| formula | symmetry | case | theory | remark | result | observed |
|---|---|---|---|---|---|---|
| Ge2SiN4 | I-42d, no. 122 | - | HSE06 | - | calculated band gap 4.34 eV | - |
| Cd5OTe4 | I-4m2, no. 119 | - | r2SCAN | - | ρ_calc 5.993 g cm⁻³; average nearest-neighbor distance ⟨dNN⟩ 2.672 angstrom; cell parameter a 4.489 angstrom; unit-cell parameter c 29.94 angstrom; Te-site bond length averaged over the 4 nearest neighbours 2.824 angstrom | - |
| NbW2Mo8 intermetallic | C2/m, no. 12 | biaxially strained by -2.4% in the (010) plane | HSE03 | - | calculated band gap 0.00 eV | - |
| HfRhNiZn | I-4m2 | - | r2SCAN | - | V/N 14.4 Å³/atom | - |
| ordered Ta0.5Nb0.5Co2Mo | P-4m2, no. 115 | biaxially strained by +1% in the (001) plane | OFR2 | - | calculated band gap 0.00 eV | - |
| Zr3NbAl2C2 (zirconium niobium aluminum carbide) | P3m1, no. 156 | - | PET-OMat-S (machine-learned potential) | - | GH 89.67 GPa; Hill-averaged Young's modulus 218.4 GPa; stiffness matrix element C11 250.0 GPa; stiffness matrix element C12 73.20 GPa; stiffness matrix element C13 68.35 GPa; stiffness matrix element C33 242.2 GPa | - |
| BaBF5 | Pmn21, no. 31 | biaxially strained by +1% in the (001) plane | r2SCAN | - | conduction-band effective mass 0.59 m_0 | - |
| Cd3HgZn3S7 | R3m | - | PBEsol | - | formation enthalpy -0.61 eV per atom | - |
| Na6PO5Br | F-43m, no. 216 | - | SG4 | - | lowest zone-centre optic mode frequency (negative when imaginary) -29.60 cm-1 | - |
| μ-Nb6Co7 | R-3m | - | PBEsol+SOC | - | magnetic moment per atom 0.14 Bohr magnetons per atom | - |
| Ta6FeP2 (tantalum iron phosphide) | P-62m, no. 189 | [1-100]–[11-20] shear strain: +1.12% | PET-OMat-S (machine-learned potential) | - | strain-induced change in total energy 0.543 meV per atom; tangential stress 1.051 GPa | - |
| wolframite-type NiMoO4 | - | parallel (FM) spin order | N12-SX | - | max. atomic spin moment ms 1.661 μ_B | NiMoO4 (C2/m): ordered moment = 1.45 μB (for Ni, 1.5 K, neutron powder diffraction) |
| RhCd3Cu4 intermetallic | I4/mmm, no. 139 | - | MACE-MPA-0 (machine-learned potential) | - | stiffness matrix element C44 62.77 GPa; Poisson's ratio νH in the Hill approximation 0.356; longitudinal acoustic velocity (polycrystalline average) 4.019 km s⁻¹; shear sound speed (polycrystalline) 1.901 km s⁻¹; θD from the mean sound velocity 255.8 K | - |
| YScAu2Si2 (yttrium scandium gold silicide) | P3m1, no. 156 | at a pressure of 8 GPa | r2SCAN | - | volume change -6.194 % | - |
| Co2CuIn intermetallic | P4/mmm, no. 123 | - | PBEsol | doubtful: it relaxed to a cell whose proportions differ from the given one's by over 8% | DOS near EF (about ±0.2 eV) 1.492 states/eV per atom; Fermi velocity averaged over the Fermi surface 1.770 10⁵ m/s; spin polarization around the Fermi energy -76.11 %; max. atomic spin moment ms 1.171 μ_B | - |
| LiHfRhPb intermetallic | F-43m, no. 216 | - | revTPSS | - | calculated minimum direct band gap 1.726 eV | - |
| ordered Cs2AuP0.5As0.5 | Amm2, no. 38 | - | TM | - | directional harmonic mean hole mass ⟨1/mh*⟩⁻¹ 0.873 m_0 | - |
| VSi2C3 | Cmc21, no. 36 | Cmc21 ordering, 56% unlike pairs | r2SCAN | - | magnetic moment per atom 0.17 Bohr magnetons per atom | - |
| Hf3CrAl2C2 (hafnium chromium aluminum carbide) | P3m1, no. 156 | - | r2SCAN | doubtful: a missing or small moment may come from starting with too little spin, or none | ρ_calc 9.153 g cm⁻³; average nearest-neighbor distance ⟨dNN⟩ 2.340 angstrom; cell parameter a 3.182 angstrom; unit-cell parameter c 13.77 angstrom; Hf-site bond length averaged over the 3 nearest neighbours 2.232 angstrom | - |
| Nb5In3 intermetallic | Cmmm, no. 65 | - | PBEsol | - | θD from the mean sound velocity 320.8 K | - |
| Ti2VNi3 intermetallic | R-3m, no. 166 | +2% [1-100] uniaxial strain | PET-MAD-S 1.6 (machine-learned potential) | - | strain-induced change in total energy 3.724 meV per atom; applied uniaxial stress (σ > 0 for tension) 4.719 GPa | - |
| Ti3RuZn2 intermetallic | I4/mmm, no. 139 | I4/mmm ordering, 56% unlike pairs | HSE06 | - | calculated band gap 0.00 eV | - |
| Fe3B (iron boride) | Pnma, no. 62 | biaxially strained by +2% in the (010) plane | PBEsol | - | DOS near EF (about ±0.4 eV) 0.952 states/eV per atom; spin polarization around the Fermi energy -1.70 %; max. atomic spin moment ms 2.173 μ_B; strain-induced change in total energy 7.406 meV per atom; mean in-plane normal stress in the tension-positive convention 5.594 GPa | - |
| Hf5Co intermetallic | Cmmm, no. 65 | - | MACE-MPA-0 (machine-learned potential) | - | formation enthalpy 0.04 eV per atom | - |
| Mg3BeN2O | P4/mmm, no. 123 | - | r2SCAN | - | GH 78.13 GPa; Hill-averaged Young's modulus 196.9 GPa; stiffness matrix element C11 302.4 GPa; stiffness matrix element C12 21.77 GPa; stiffness matrix element C13 62.09 GPa | - |
| In2PAs | P-4m2 | - | CHGNet 0.3.0 (machine-learned potential) | - | lowest zone-centre optic mode frequency (negative when imaginary) 27.41 cm-1 | - |
| SnS2 | R-3m | -1.2% uniaxial strain along [1-100] | r2SCAN+D3(BJ) | - | V/N 23.0 Å³/atom | - |
| Co2NiSiO4 | Fmm2, no. 42 | - | optB88-vdW | - | magnetic moment per atom 0.75 Bohr magnetons per atom | - |
| La3YAu4Si4 | C2/m | - | PET-OMat-S (machine-learned potential) | - | GH 38.86 GPa; Hill-averaged Young's modulus 101.4 GPa; Poisson's ratio νH in the Hill approximation 0.305; longitudinal acoustic velocity (polycrystalline average) 4.029 km s⁻¹; shear sound speed (polycrystalline) 2.135 km s⁻¹; θD from the mean sound velocity 250.5 K | - |
| MoTaSnS6 | Cm | - | r2SCAN+rVV10 | - | ρ_calc 5.385 g cm⁻³; average nearest-neighbor distance ⟨dNN⟩ 2.466 angstrom; cell parameter a 18.22 angstrom; cell parameter along the b axis 3.412 angstrom; unit-cell parameter c 5.833 angstrom; conventional unit-cell parameter β 90.37 deg | - |
| CAl4I6O | R3m, no. 160 | - | r2SCAN+D3(BJ) | - | calculated band gap 1.90 eV | - |
| PbCdS2 (lead cadmium sulfide) | P3m1, no. 156 | at a pressure of 2 GPa | GLLB-SC | - | conduction-band effective mass 0.45 m_0 | - |